B2 MgLa (space group Pm-3m) by PBEsol -> lattice constant a 3.908 Å, mass density 4.540 g/cm³, average nearest-neighbour interatomic distance 3.385 Å [expt.: a = 3.96 Å (CsCl type, 298 K)]
cinnabar (mercuric sulfide) by PBE+D3(BJ) -> lattice constant a 4.159 Å, unit-cell edge length c 9.496 Å, mass density 8.146 g/cm³, average nearest-neighbour interatomic distance 2.400 Å, smallest separation between any mercury atom and another atom 2.400 Å [expt.: a = 4.149, c = 9.495 Å (α, cinnabar), density = 8.17 g/cm³ (red, hexagonal, 298 K)]
Sc2Ge2Te5 (space group P-3m1), -3% uniaxial strain along [1-100] by rev-vdW-DF2 -> lattice constant a 4.082 Å, unit-cell edge length c 17.21 Å, mass density 5.735 g/cm³, average nearest-neighbour interatomic distance 2.893 Å, minimum first-shell coordination distance d<sub>min</sub> of Te 2.824 Å, distance from tellurium to the furthest atom in its first coordination sphere 3.065 Å
orthorhombic SnHfO<sub>4</sub> (space group Cmmm, #65), +2% biaxial strain in the (001) plane by PBEsol -> lattice constant a 6.909 Å, cell parameter along the b axis 6.961 Å, unit-cell edge length c 3.156 Å, mass density 7.902 g/cm³, average nearest-neighbour interatomic distance 2.077 Å, minimum first-shell coordination distance d<sub>min</sub> of Sn 2.084 Å
orthorhombic GaInN<sub>2</sub> (space group Pmc2<sub>1</sub>, #26), -0.75% uniaxial strain along [010] by PBEsol -> lattice constant a 3.348 Å, cell parameter along the b axis 5.800 Å, unit-cell edge length c 5.460 Å, mass density 6.659 g/cm³, average nearest-neighbour interatomic distance 1.996 Å, minimum first-shell coordination distance d<sub>min</sub> of N 1.937 Å
orthorhombic SnGe<sub>2</sub>O<sub>6</sub> (space group C222, #21) by PBEsol -> lattice constant a 5.493 Å, cell parameter along the b axis 9.797 Å, unit-cell edge length c 6.124 Å, mass density 3.627 g/cm³, average nearest-neighbour interatomic distance 1.760 Å
tetragonal Ge<sub>4</sub>Si (space group I-4m2, #119) by r²SCAN -> lattice constant a 3.976 Å, unit-cell edge length c 28.10 Å, mass density 4.765 g/cm³, average nearest-neighbour interatomic distance 2.430 Å
rhombohedral BAlSb<sub>2</sub> (space group R3m, #160), -1% biaxial strain in the (0001) plane by PBE -> lattice constant a 4.007 Å, unit-cell edge length c 20.50 Å, mass density 4.916 g/cm³, average nearest-neighbour interatomic distance 2.397 Å, minimum first-shell coordination distance d<sub>min</sub> of Al 2.575 Å, distance from aluminum to the furthest atom in its first coordination sphere 2.695 Å
orthorhombic In<sub>2</sub>Cd<sub>3</sub>Pt<sub>3</sub> (space group Pmm2, #25), -1.5% uniaxial strain along [010] by PBE -> lattice constant a 4.875 Å, cell parameter along the b axis 6.042 Å, unit-cell edge length c 5.127 Å, mass density 12.67 g/cm³, average nearest-neighbour interatomic distance 2.855 Å, minimum first-shell coordination distance d<sub>min</sub> of Cd 2.872 Å
orthorhombic Hf<sub>3</sub>GeO<sub>8</sub> (space group Cmmm, #65), at 6 GPa by r²SCAN -> lattice constant a 6.996 Å, cell parameter along the b axis 9.884 Å, unit-cell edge length c 3.484 Å, mass density 10.15 g/cm³, average nearest-neighbour interatomic distance 2.104 Å, minimum first-shell coordination distance d<sub>min</sub> of O 2.076 Å
orthorhombic ZrBaTe<sub>6</sub> (space group Amm2, #38) by PBE+D3(BJ) -> lattice constant a 4.298 Å, cell parameter along the b axis 4.316 Å, unit-cell edge length c 26.04 Å, mass density 6.834 g/cm³, average nearest-neighbour interatomic distance 3.080 Å, minimum first-shell coordination distance d<sub>min</sub> of Zr 2.929 Å
CsCl-type ruthenium aluminide by PBE -> lattice constant a 3.004 Å, mass density 7.846 g/cm³, average nearest-neighbour interatomic distance 2.601 Å, minimum first-shell coordination distance d<sub>min</sub> of Ru 2.601 Å, distance from ruthenium to the furthest atom in its first coordination sphere 2.601 Å [expt.: a = 2.992 Å (diffraction), density = 7.95 g/cm³ (B2)]
chalcopyrite copper gallium selenide (space group I-42d, #122) by LDA -> lattice constant a 5.524 Å, unit-cell edge length c 11.00 Å, mass density 5.764 g/cm³, average nearest-neighbour interatomic distance 2.373 Å, minimum first-shell coordination distance d<sub>min</sub> of Se 2.357 Å, distance from selenium to the furthest atom in its first coordination sphere 2.420 Å [expt.: a = 5.6 Å (experimental value quoted from Hahn et al.), density = 5.56 g/cm³ (chalcopyrite)]
orthorhombic NbBiPb<sub>2</sub>O<sub>6</sub> (space group Amm2, #38), -3% biaxial strain in the (010) plane by r²SCAN -> lattice constant a 7.795 Å, cell parameter along the b axis 6.586 Å, unit-cell edge length c 6.409 Å, mass density 8.199 g/cm³, average nearest-neighbour interatomic distance 2.067 Å, minimum first-shell coordination distance d<sub>min</sub> of Nb 1.824 Å
orthorhombic Pd<sub>3</sub>Ti<sub>2</sub> (space group Cmcm, #63) by PBEsol -> lattice constant a 14.09 Å, cell parameter along the b axis 4.686 Å, unit-cell edge length c 4.560 Å, mass density 9.159 g/cm³, average nearest-neighbour interatomic distance 2.611 Å, minimum first-shell coordination distance d<sub>min</sub> of Ti 2.589 Å [expt.: a = 14.33, b = 4.64, c = 4.61 Å (diffraction, on the paper's own axes)]
SnSi2 (space group I-4m2), -0.75% biaxial strain in the (001) plane by PBEsol -> lattice constant a 4.070 Å, unit-cell edge length c 17.55 Å, mass density 3.997 g/cm³, average nearest-neighbour interatomic distance 2.479 Å, minimum first-shell coordination distance d<sub>min</sub> of Sn 2.556 Å, distance from tin to the furthest atom in its first coordination sphere 2.566 Å